{"formula": "InGaAlN3", "sg": "No. 156", "xc": "LAK", "energy of formation [eV per atom]": -0.7}
{"formula": "B2 YAu", "sg": "Pm-3m", "xc": "AM05", "energy of formation [eV per atom]": -0.8}
{"formula": "WMoC", "sg": "No. 160", "xc": "DFT (PBEsol)", "energy of formation [eV per atom]": -0.1}
{"formula": "Ga2Ge", "sg": "No. 140", "xc": "SCAN", "remark": "doubtful: it includes the strain energy of another functional's geometry", "energy of formation [eV per atom]": 0.2}
{"formula": "NaNCO", "sg": "No. 160", "xc": "DFT (PBEsol)", "energy of formation [eV per atom]": -1.0, "experimental value": "formation enthalpy = -405 kJ/mol (298.15 K, critically evaluated thermochemical data)"}
{"formula": "beta-NaN3", "xc": "PET-OMAD-S (machine-learned potential)", "energy of formation [eV per atom]": -0.2, "experimental value": "formation enthalpy = 21.71 kJ/mol (298.15 K, evaluated thermochemical data)"}
{"formula": "Cs3KI4", "sg": "No. 221", "xc": "DFT (PBEsol)", "energy of formation [eV per atom]": -1.7}
{"formula": "Sc4AgRh3", "sg": "No. 229", "xc": "DFT (LDA)", "energy of formation [eV per atom]": -0.8}
{"formula": "IrRh3Al4", "sg": "Im-3m", "xc": "DFT (PBE)", "energy of formation [eV per atom]": -1.0}
{"formula": "Ti2InGe", "sg": "No. 194", "xc": "DFT (PBEsol)", "energy of formation [eV per atom]": -0.3}
{"formula": "Nb2CSn MAX phase", "xc": "PW91", "energy of formation [eV per atom]": -0.5}
{"formula": "TiInN2", "sg": "No. 129", "case": "2/2 SL", "xc": "PET-MAD-S 1.6 (machine-learned potential)", "energy of formation [eV per atom]": -0.8}
{"formula": "NaLi7Se4", "sg": "No. 215", "xc": "PET-OMat-S (machine-learned potential)", "energy of formation [eV per atom]": -1.2}
{"formula": "TiSiN", "sg": "No. 119", "xc": "r2SCAN+SOC", "remark": "doubtful: it includes the strain energy of another functional's geometry", "energy of formation [eV per atom]": -0.6}
{"formula": "CaPb3Se4", "sg": "No. 221", "xc": "DFT (r2SCAN)", "remark": "doubtful: it includes the strain energy of another functional's geometry", "energy of formation [eV per atom]": -1.1}
{"formula": "ZnTeO4", "sg": "No. 13", "xc": "DFT (PBEsol)", "energy of formation [eV per atom]": -1.2}
{"formula": "InGaBAs3", "sg": "No. 44", "xc": "DFT (LDA)", "energy of formation [eV per atom]": 0.0}
{"formula": "MgGeN2", "sg": "No. 166", "xc": "PBE+D3(BJ)", "energy of formation [eV per atom]": -0.6}
{"formula": "MgGeO3", "sg": "No. 167", "xc": "DFT (r2SCAN)", "energy of formation [eV per atom]": -2.2, "experimental value": "MgGeO3 (phase not stated): formation enthalpy = -1208.3 kJ/mol (298 K)"}
{"formula": "TaNbMo2", "sg": "No. 225", "xc": "DFT (r2SCAN)", "energy of formation [eV per atom]": -0.2}
{"formula": "WHfC2", "sg": "No. 187", "xc": "WC", "energy of formation [eV per atom]": -0.3}
{"formula": "CoCuIn2", "sg": "No. 225", "xc": "DFT (PBEsol)", "energy of formation [eV per atom]": 0.1}
{"formula": "Pb2MoWO8", "sg": "I-4", "xc": "DFT (LDA)", "energy of formation [eV per atom]": -2.2}
{"formula": "Pt6ZnSn", "sg": "No. 225", "xc": "optB88-vdW", "remark": "doubtful: it includes the strain energy of another functional's geometry", "energy of formation [eV per atom]": -0.3}
{"formula": "cubic ZrC", "xc": "MACE-MPA-0 (machine-learned potential)", "energy of formation [eV per atom]": -0.9, "experimental value": "formation enthalpy = -48.5 kcal/mol (298 K)"}
{"formula": "VTaO4", "sg": "I-4m2", "xc": "DFT (PBE)", "remark": "doubtful: it includes the strain energy of another functional's geometry", "energy of formation [eV per atom]": -2.6}
{"formula": "HfTiO4", "sg": "No. 141", "xc": "DFT (PBEsol)", "energy of formation [eV per atom]": -3.3, "experimental value": "HfTiO4 (orthorhombic alpha-PbO2 type, disordered, Pbcn): formation enthalpy = -2034 kJ/mol, or -3.513 eV/atom (powder, 298 K, oxide-melt solution calorimetry with tabulated oxide enthalpies)"}
{"formula": "HfMoCN", "sg": "No. 156", "xc": "PW91", "energy of formation [eV per atom]": -0.7}
{"formula": "AlB2-type YB2", "xc": "DFT (PBEsol)", "energy of formation [eV per atom]": -0.6}
{"formula": "GeSiC2", "sg": "P-4m2", "xc": "SCAN", "remark": "doubtful: it includes the strain energy of another functional's geometry", "energy of formation [eV per atom]": 0.0}
{"formula": "BeZnS2", "sg": "No. 115", "xc": "DFT (PBEsol)", "energy of formation [eV per atom]": -0.9}
{"formula": "ZrTi3C4", "sg": "No. 221", "xc": "DFT (PBE)", "energy of formation [eV per atom]": -0.8}